* AlCdCrF6 (P312): HSE06 lowest optical phonon at the zone centre (negative if imaginary) -59.88 cm⁻¹
* BeAg2TiSe4 (I-4), at 1 GPa: CAM-B3LYP lowest optical phonon at the zone centre (negative if imaginary) 39.91 cm⁻¹
* GeSi5 (P3m1): PBEsol lowest optical phonon at the zone centre (negative if imaginary) 82.11 cm⁻¹, mean lattice thermal conductivity at 300 K 59.22 W/(m K), lattice thermal conductivity across the c axis at 300 K 66.15 W/(m K), lattice thermal conductivity along the c axis at 300 K 45.36 W/(m K), mean lattice thermal conductivity at 300 K with a single isotope of each element 65.78 W/(m K)
* Mo5Ta (Cmmm), +2% biaxial strain in the (001) plane, other dimensions held: PET-OMAD-S (machine-learned potential) lowest optical phonon at the zone centre (negative if imaginary) 145.4 cm⁻¹
* Zn2NiSi (I-4m2): PBEsol lowest optical phonon at the zone centre (negative if imaginary) 130.8 cm⁻¹
* Hf2Se (dihafnium selenide) (P6_3/mmc): optB88-vdW lowest optical phonon at the zone centre (negative if imaginary) 67.64 cm⁻¹
* PbLi2GeCl6 (R3): HSE06 lowest optical phonon at the zone centre (negative if imaginary) 47.44 cm⁻¹
* FeSr2O2Cl2 (I4/mmm): PBEsol lowest optical phonon at the zone centre (negative if imaginary) 88.89 cm⁻¹
* In2Ga2PSb3 (R3m): MACE-MPA-0 (machine-learned potential) lowest optical phonon at the zone centre (negative if imaginary) 31.00 cm⁻¹
* VYOSe2 (C2/m), at 10 GPa: MACE-MPA-0 (machine-learned potential) lowest optical phonon at the zone centre (negative if imaginary) 75.84 cm⁻¹
* Hf2ZrS2Se4 (C2): r2SCAN+rVV10 lowest optical phonon at the zone centre (negative if imaginary) 57.42 cm⁻¹
* ordered In0.5Ga0.5P0.25As0.75 (P3m1), at 4 GPa: HSE06 lowest optical phonon at the zone centre (negative if imaginary) 38.87 cm⁻¹
* NiSe2 (nickel diselenide) (P-3m1), -1.2% biaxial strain in the (0001) plane: vdW-DF-cx lowest optical phonon at the zone centre (negative if imaginary) 130.4 cm⁻¹
* Hf2Pt2GeSn (R3m): r²SCAN lowest optical phonon at the zone centre (negative if imaginary) 75.72 cm⁻¹, mean electronic relative permittivity 15.23, long-wavelength refractive index (mean over directions) 3.903
* LiRbGeF6 (P312), +3.6% shear strain between [0001] and [1-100]: r²SCAN lowest optical phonon at the zone centre (negative if imaginary) 58.41 cm⁻¹, mean electronic relative permittivity 1.866, long-wavelength refractive index (mean over directions) 1.366
* Zn2Au2LaMg (P-3m1): HSE06 lowest optical phonon at the zone centre (negative if imaginary) 55.55 cm⁻¹
* Zn2BeS3 (Imm2): PET-MAD-S 1.6 (machine-learned potential) lowest optical phonon at the zone centre (negative if imaginary) 97.72 cm⁻¹, mean lattice thermal conductivity at 300 K 20.45 W/(m K), mean lattice thermal conductivity at 300 K with a single isotope of each element 22.00 W/(m K)
* InLiCs2Cl6 (P-3m1): r²SCAN lowest optical phonon at the zone centre (negative if imaginary) 36.10 cm⁻¹, mean electronic relative permittivity 2.751, long-wavelength refractive index (mean over directions) 1.659, birefringence (extraordinary less ordinary index) 0.009
* AlK3P2 (Ibam), +1.6% biaxial strain in the (001) plane: PBEsol lowest optical phonon at the zone centre (negative if imaginary) 61.68 cm⁻¹
* MgZn2Se3 (P31m): r²SCAN lowest optical phonon at the zone centre (negative if imaginary) 55.31 cm⁻¹, mean lattice thermal conductivity at 300 K 10.95 W/(m K), lattice thermal conductivity across the c axis at 300 K 10.89 W/(m K), lattice thermal conductivity along the c axis at 300 K 11.07 W/(m K), mean lattice thermal conductivity at 300 K with a single isotope of each element 11.46 W/(m K) [lab value: MgZn2Se3 (alloy, P63mc): thermal conductivity = 2.287 W/(m K) (295 K, photopyroelectric calorimetry)]
* 8H-silicon carbide: r2SCAN+D3(BJ)-ATM lowest optical phonon at the zone centre (negative if imaginary) 115.1 cm⁻¹, mean electronic relative permittivity 6.574, long-wavelength refractive index (mean over directions) 2.564, birefringence (extraordinary less ordinary index) 0.031 [lab value: SiC (8-layer polytype, P63mc): size of the birefringence = 0.0377 (doped, at 584 nm, interference fringes in a prism); SiC (hexagonal, P63mc): refractive index = 2.57 (single crystal, at 2000 nm, 298 K); SiC (α): electronic permittivity = 6.7 (from n squared)]
* HfSr2S4 (I4/mmm), on the lattice of Ba2HfS4: PBEsol lowest optical phonon at the zone centre (negative if imaginary) -51.46 cm⁻¹
* InScS2 (P6_3/mmc), -4.5% biaxial strain in the (0001) plane, other dimensions held: PBEsol+D3(BJ)-ATM lowest optical phonon at the zone centre (negative if imaginary) 45.88 cm⁻¹
* ZrHf2Se4Te2 (P3m1), at 2 GPa: r2SCAN+rVV10 lowest optical phonon at the zone centre (negative if imaginary) 23.30 cm⁻¹
* Ag2IrTi (P4/mmm): PBEsol lowest optical phonon at the zone centre (negative if imaginary) 93.95 cm⁻¹
* GaIn5P5As (Pmm2): PBEsol lowest optical phonon at the zone centre (negative if imaginary) 42.94 cm⁻¹, mean lattice thermal conductivity at 300 K 21.39 W/(m K), mean lattice thermal conductivity at 300 K with a single isotope of each element 21.55 W/(m K)
* ordered Hg0.25Zn0.75S0.5Se0.5 (Pm): PET-MAD-S 1.6 (machine-learned potential) lowest optical phonon at the zone centre (negative if imaginary) 31.01 cm⁻¹
* Sn2Cu2Ca (C2/m), -1.5% uniaxial strain along [001]: MACE-MPA-0 (machine-learned potential) lowest optical phonon at the zone centre (negative if imaginary) 79.57 cm⁻¹
* SnV5 (Cmmm): PET-OMat-S (machine-learned potential) lowest optical phonon at the zone centre (negative if imaginary) 118.6 cm⁻¹
* Bi2Ca (P2_1/m), on the lattice of CaSb2: r²SCAN (remark: doubtful: a control may not isolate what it is meant to, or may not be quite as described) lowest optical phonon at the zone centre (negative if imaginary) 28.04 cm⁻¹
* SnZr2S2Se4 (P3m1): MACE-MPA-0+D3(BJ) (machine-learned potential) lowest optical phonon at the zone centre (negative if imaginary) 17.55 cm⁻¹
* Hf2GaP (Cmcm): HSE06 lowest optical phonon at the zone centre (negative if imaginary) 58.29 cm⁻¹